Computed values

At the PET-MAD-S 1.6 (machine-learned potential) level, CsF3 in R-3m shows an elastic stiffness coefficient c44 of 4.87 GPa, a ν_VRH of 0.294, a vL (polycrystal) of 2.781 km/s, a polycrystalline shear wave velocity of 1.502 km/s and a θD from the mean sound velocity of 186.2 K.

At the PBEsol+DMFT level, Ti5SnIn2O2 in I4/mmm shows a largest long-lived d-shell local moment in the paramagnetic state of 0.321 μ_B, a largest unscreened (instantaneous) d-shell local moment of 1.642 μ_B and a quasiparticle mass enhancement of 1.367.

At the DFT-HSE06 level, LaNiO4 in P-1 (-1% uniaxial strain along [001]) shows a net magnetic moment μ of 0.17 μB per atom.

At the DFT-r2SCAN level, SrAuSn in P63/mmc (on the lattice of BaAuSn) shows an out-of-plane (c-axis) ρλ product of 53.56 10⁻¹⁶ Ω m².

At the SevenNet-l3i5 (machine-learned potential) level, TiNbAu in P4/nmm (at 8 GPa) (remark: without LO-TO splitting) shows a highest phonon wavenumber at q = 0 (without LO–TO splitting) of 226 cm⁻¹.

According to DFT-PBEsol, MgGeO3 ilmenite (+3% biaxial strain in the (10-10) plane) has a calculated band gap of 3.46 eV. Experimentally, unstrained MgGeO3 (Pbca) has an optical gap of 5.68 eV (polycrystal, 295 K, diffuse reflectance).

According to SCAN, BaLaCu2As2 in P-3m1 (remark: doubtful: it includes the strain energy of another functional's geometry) has a heat of formation of -0.96 eV/atom.

At the DFT-HSE06 level, Mg2Hg4Se5S in Cm shows an average volume per atom of 27.7 A^3/atom.

According to PET-MAD-S 1.6 (machine-learned potential), B4P2AsSb in R3m has an average volume per atom of 13.7 A^3/atom.

According to GW (G₀W₀@r2SCAN), NaBrF2 in P63/mmc (at 16 GPa) has a calculated band gap of 4.31 eV.

According to OFR2, YHfB4 in P6/mmm has an electronic density of states near the Fermi level (within about 0.2 eV) of 0.220 states/eV per atom.

According to DFT-r2SCAN, B3 MgTe has an average volume per atom of 33.7 A^3/atom. Experiment gives MgTe (P63mc) a volume of 33.00 Å³/atom (diffraction).

At the DFT-HSE06 level, CaYCuAg in F-43m shows a calculated band gap of 0.00 eV.

According to PET-OMat-S (machine-learned potential), CuIn2PS2 in I-4m2 has a heat of formation of -0.40 eV/atom.

According to DFT-r2SCAN, Ni2AgZn in Fm-3m (at 16 GPa) has an average volume per atom of 11.7 A^3/atom.

According to HISS, Cr7Ge in Pm-3 (-1% biaxial strain in the (001) plane) has an average volume per atom of 11.1 A^3/atom.